First-principles data

YLuH2O2S2 (space group Pm), +2.4% biaxial strain in the (001) plane by HSE06 -> calculated energy gap 3.86 eV
Zr8Ru3Zn (space group P4/mmm, No. 123) by r2SCAN -> formation energy per atom -0.39 eV/atom
LaAgIn2Al (space group I-4m2, No. 119) by WC -> calculated energy gap 0.00 eV
CaB2O4 (space group Cccm, No. 66) by MS-PBEl -> average volume per atom 10.0 Å3/atom; vs expt.: CaB2O4 (Pccn): volume 10.35 Å³/atom (diffraction)
AgAlO2 (space group P63/mmc), +2.4% biaxial strain in the (11-20) plane by HSE06 -> average volume per atom 11.4 Å3/atom; vs expt.: unstrained AgAlO2 (P63/mmc): volume 11.09 Å³/atom (diffraction)
In3Ga2As2Sb3 (space group Cm, No. 8) by PET-OMAD-S (machine-learned potential) -> K_0 48 GPa
Ni2AuZn (space group P4/mmm, No. 123), external pressure of 5 GPa by HSE06 (remark: doubtful: the cell isn't fully relaxed) -> mean density of states in a window of roughly ±0.2 eV centred on E_F 0.275 states/eV per atom, electron spin polarization in an energy window around E_F -40.19 %, highest spin moment of any atom 0.497 μB
NbCo (space group Pmma, No. 51) by HISS -> mean density of states in a window of roughly ±0.2 eV centred on E_F 0.623 states/eV per atom, ⟨v_F⟩ 3.929 10⁵ m/s
CsMnF6 (space group R-3m, No. 166) by LDA+U (remark: doubtful: the average over energy may be far from the value at the Fermi level itself, and can even change the other way) -> mean density of states in a window of roughly ±0.2 eV centred on E_F 0.954 states/eV per atom
Cs3VO4 (space group Imm2, No. 44) by r2SCAN (remark: doubtful) -> directional harmonic mean hole mass ⟨1/m_h*⟩⁻¹ 4.494 m_0
HfZrSi2C4 (space group P3m1, No. 156), +4.5% (0001) biaxial strain, out-of-plane dimension fixed by PBEsol -> median optical transition energy E_med 3.718 eV, energy difference ΔE with respect to the unstrained lattice 57.84 meV per atom, mean in-plane stress (negative in compression) 14.41 GPa
C5H8F4N2O (space group C2/c, No. 15), +1.5% (001) biaxial strain, out-of-plane dimension fixed by r2SCAN+rVV10 (remark: doubtful) -> directional harmonic mean hole mass ⟨1/m_h*⟩⁻¹ 8.457 m_0
GeSi4C4Sn (space group Cm) by r2SCAN -> mean density of states in a window of roughly ±0.2 eV centred on E_F 0.073 states/eV per atom
TiTa2Ge2 (space group P4/mbm, No. 127), shear strain of +4.5% between the [001] and [100] directions by r2SCAN -> mean distance to the closest neighbouring atom 2.572 angstrom, shortest Ti–X distance (X in the first shell) 2.630 angstrom, maximum first-shell bond length around titanium 2.634 angstrom
Ce3FeIn (space group Pm-3m) by HSE06 -> mean density of states in a window of roughly ±0.2 eV centred on E_F 1.185 states/eV per atom
In4Al2N3P3 (space group P3m1, No. 156) by PET-OMat-S (machine-learned potential) -> Hill shear modulus 30.22 GPa, E_VRH 81.15 GPa, elastic stiffness coefficient c11 117.4 GPa, elastic stiffness coefficient c12 62.97 GPa, elastic stiffness coefficient c13 63.63 GPa, elastic stiffness coefficient c33 168.3 GPa
Pb2Sn2S3Te (space group Pmm2, No. 25), -2.4% [100] uniaxial strain by PBEsol -> energy difference ΔE with respect to the unstrained lattice 2.868 meV per atom, σ (uniaxial, tension positive) -1.396 GPa
Sc5PdIn4 (space group P4/mmm, No. 123) by PBEsol (remark: without LO-TO splitting) -> highest phonon wavenumber at q = 0 (without LO–TO splitting) 247 cm⁻¹
Ag6CdGe (space group P4/mmm, No. 123) by LDA -> formation energy per atom 0.01 eV/atom
LaH2Br (space group R-3m, No. 166), shear strain of +0.75% between the [11-20] and [0001] directions by r2SCAN+D3(BJ) -> calculated direct band gap 3.175 eV
NaPdAu3C6N6 (space group P312, No. 149), external pressure of 8 GPa by OFR2 (remark: doubtful: the average over energy may be far from the value at the Fermi level itself, and can even change the other way) -> mean density of states in a window of roughly ±0.4 eV centred on E_F 0.336 states/eV per atom
Cu2Cd2PSb (space group R3m) by PBEsol -> formation energy per atom 0.15 eV/atom
Mo2WVSe5Te3 (space group Pm, No. 6) by mBEEF (remark: doubtful: the average over energy may be far from the value at the Fermi level itself, and can even change the other way) -> mean density of states in a window of roughly ±0.4 eV centred on E_F 0.403 states/eV per atom
CaCoNiPb2 (space group P42/mmc) by vdW-DF-C09 -> mean density of states in a window of roughly ±0.2 eV centred on E_F 0.750 states/eV per atom, electron spin polarization in an energy window around E_F -15.84 %, highest spin moment of any atom 1.000 μB
SrPdSi2 (space group Cmcm, No. 63) by r2SCAN -> mean density of states in a window of roughly ±0.2 eV centred on E_F 0.408 states/eV per atom
RaMoF6 (space group R-3m, No. 166), (11-20) biaxial strain, ε = -2% by HSE06 -> highest spin moment of any atom 1.719 μB
CdMg3Se4 (space group I-42m, No. 121) by PBEsol -> mass density 3.906 g/cm³, mean distance to the closest neighbouring atom 2.577 angstrom, unit-cell parameter a 5.973 angstrom, lattice constant c 11.95 angstrom, average distance from the Mg site to its 4 nearest neighbors 2.569 angstrom
TiRhCoCd (space group I-4m2, No. 119), fixed TiRhCoIn cell by HISS -> calculated energy gap 0.00 eV
SrAu5 (space group P6/mmm, No. 191) by LDA (remark: doubtful) -> mean density of states in a window of roughly ±0.2 eV centred on E_F 0.395 states/eV per atom
LaSc2ZnN (space group P4/mmm, No. 123) by PBEsol+U+D3(BJ) -> K_0 97 GPa
Ru2NiAl2 (space group I4mm), -2.4% uniaxial strain along [001] by PET-OMat-S (machine-learned potential) -> average volume per atom 13.0 Å3/atom
AgAlSe2 (space group P-4m2, No. 115), (001) biaxial strain, ε = +1.5% by PBEsol -> absorption edge at α = 10 μm⁻¹ 2.463 eV, reflectivity R(λ = 589 nm) 25.07 %, refractive index at a wavelength of 589 nm 2.945, optical extinction coefficient at a wavelength of 589 nm 0.398, refractive index at a wavelength of 193 nm 2.153, optical extinction coefficient at a wavelength of 193 nm 2.067; vs expt.: unstrained AgAlSe2 (chalcopyrite, I-42d): refractive index 2.47